- Cr$_{2}$ZrTiN$_{4}$ in Pmm2: GGA-PBEsol average volume per atom 9.6 Å3/atom
- HgS in P3221: PET-OMat-S (machine-learned potential) average volume per atom 27.8 Å3/atom [experimental value: volume 23.55 Å³/atom (diffraction)]
- GaAl$_{4}$As$_{5}$ in R3m: GFN1-xTB (tight binding) average volume per atom 22.1 Å3/atom
- B31 RhGe: GGA-PBE average volume per atom 15.5 Å3/atom [experimental value: volume 15.01 Å³/atom (diffraction)]
- Ge$_{8}$S$_{3}$Se$_{5}$ in C2/m, 0.5 GPa: GGA-PBEsol average volume per atom 20.5 Å3/atom
- Tl6Sb5Bi in P-4m2: optB88-vdW average volume per atom 40.6 Å3/atom
- Hf4ZrN5 in I4/m, -1.6% biaxial strain in the (001) plane: r²SCAN average volume per atom 11.3 Å3/atom
- Na$_{5}$NiSO$_{2}$ in P4/mmm, biaxial ε$_{∥}$ = -2%, (100) plane: MACE-MPA-0 (machine-learned potential) average volume per atom 19.2 Å3/atom [experimental value: unstrained Na5NiSO2 (P4/mmm): volume 18.99 Å³/atom (diffraction)]
- TiZn$_{2}$Ge in P4/mmm: SevenNet-0 (machine-learned potential) average volume per atom 15.7 Å3/atom
- Ru$_{7}$Ir$_{3}$ in P3m1: GGA-PBE average volume per atom 14.0 Å3/atom
- CoNi$_{4}$Si$_{10}$ in I4/m: LDA average volume per atom 12.6 Å3/atom
- Ge$_{3}$Si$_{3}$N$_{8}$ in Imm2, uniaxial strain ∥ [100]: +1.5%: GGA-PBE average volume per atom 9.4 Å3/atom
- Ga2Al2GeO8 in C2/m: GGA-PBEsol average volume per atom 10.3 Å3/atom
- Ta4Mo2RuCo in R-3m, +1% biaxial strain in the (0001) plane: MACE-MPA-0 (machine-learned potential) average volume per atom 16.1 Å3/atom
- Pd$_{2}$NiCd in Pmm2: GGA-PBE average volume per atom 15.3 Å3/atom
- InAl$_{2}$N$_{3}$ in I$\bar{4}$m2: PBEsol+D3(BJ) average volume per atom 11.9 Å3/atom